Computed values

monoclinic Ta3VSe8 (tantalum vanadium selenide) [C2/m, No. 12] by PBE+D3(BJ) → density of states N(E) averaged over approximately E_F ± 0.4 eV 0.433 states/eV per atom
orthorhombic TiMo3N2 (titanium molybdenum nitride) [Imm2, No. 44], (010) surface plane, 6.3 Å thick by DFT (PBEsol) → ⟨d_NN⟩ 2.031 Å, distance between the top and bottom atomic planes of the slab 4.500 Å, shortest interatomic distance 1.972 Å
orthorhombic Al3B4N6P [Imm2, No. 44], C incorporated on the N sublattice (site 4 of 6), 16.7% C substitution by DFT (PBE) → density of states N(E) averaged over approximately E_F ± 0.4 eV 0.137 states/eV per atom
monoclinic GeSiN2O [P2_1, No. 4], (001) surface plane, 14.4 Å thick by DFT (PBEsol) → E_vac − E_VBM 6.5 eV
hexagonal intermetallic ThRhGa [P-62m, No. 189], (10-10) surface plane, 12.3 Å thick by PET-OMat-S (machine-learned potential) → surface energy γ 1.3 J/m2
carobbiite (KF), (001) surface plane, 16.0 Å thick by HSE06 hybrid DFT → E_vac − E_CBM 0.8 eV
monoclinic ordered GaP0.5As0.25Sb0.25 [Cm, No. 8] by DFT (PBEsol) → lattice parameter a 13.25 Å, unit-cell parameter b 4.000 Å, cell length c 6.938 Å, crystallographic density D_x 4.928 g/cm3, ⟨d_NN⟩ 2.399 Å, ∠(a, c) of the conventional cell 100.0 deg
orthorhombic VWSi4 (vanadium tungsten silicide) [Cmmm, No. 65], (010) surface plane, 11.7 Å thick by optB88-vdW → density of states N(E) averaged over approximately E_F ± 0.2 eV 0.575 states/eV per atom
hexagonal YN (yttrium nitride) [P6_3/mmc, No. 194], O incorporated on the N sublattice, substitution level 1/24 by AM05 (remark: doubtful: it includes the strain energy of another functional's geometry) → substitutional energy -2.8 eV
fluorite-type SrCl2, (111) surface plane, 4.0 Å thick by PW91 → theoretical minimum direct band gap 5.205 eV; vs experiment: bulk SrCl2 (Fm-3m): band gap 7.5 eV
hexagonal InS (indium sulfide) [P6_3/mmc, No. 194], freestanding sheet, number of layers: 2 by DFT-LDA → E_vac − E_VBM 6.2 eV
MgZn4O5 [C2/m], (100) surface, 17.4 Å film by r2SCAN+D4 → E_vac − E_CBM 4.7 eV; vs experiment: Zn0.8Mg0.2O (P63mc): electron affinity 3.7 eV (film, UPS and UV-vis Tauc gap)